| compound | space group | system | theory | remark | volume [A^3/atom] | expt. |
|---|---|---|---|---|---|---|
| YIrAl | Imma, orthorhombic | - | PBE | - | 18 | - |
| CsK<sub>3</sub>Cd<sub>4</sub>Sb<sub>4</sub> | P2/m, monoclinic | - | PET-MAD-S 1.6+D3(BJ) (machine-learned potential) | - | 35 | - |
| HfTiSiGe | Pmma, orthorhombic | superlattice, 2/2 stacking | vdW-DF2 | doubtful: it relaxed to a cell whose proportions differ from the given one's by over 8% | 19 | - |
| Rb<sub>2</sub>Au<sub>6</sub>P<sub>2</sub>IBr | P3m1, trigonal | superlattice, 2/2 stacking | PBE | - | 34 | - |
| TiMoSiGe | P3m1 | 3 + 3 superlattice | r2SCAN | - | 15 | - |
| MoWSe<sub>2</sub>Te<sub>2</sub> | P-6m2, hexagonal | superlattice, 1/1 stacking | MACE-MPA-0+D3(BJ) (machine-learned potential) | - | 22 | - |
| ZrSnS<sub>3</sub>Se | P3m1, trigonal | - | SevenNet-l3i5+D3(BJ) (machine-learned potential) | - | 23 | - |
| AuPd<sub>2</sub> | P-3m1, trigonal | - | PET-OMat-S (machine-learned potential) | - | 16 | - |
| Li<sub>2</sub>TeO<sub>3</sub> | Cc, monoclinic | - | SevenNet-0 (machine-learned potential) | - | 13 | Li2TeO3 (C2/m): volume 27.53 Å³/atom (diffraction) |
| ferroelectric LiTaO3 | R3c | - | PBEsol | - | 11 | volume 10.56 Å³/atom (diffraction) |
| V<sub>2</sub>CP MAX phase | - | - | r2SCAN | - | 11 | - |
| Li2CuHgSb2 | P3m1 | 2 + 2 superlattice | PBEsol | - | 20 | - |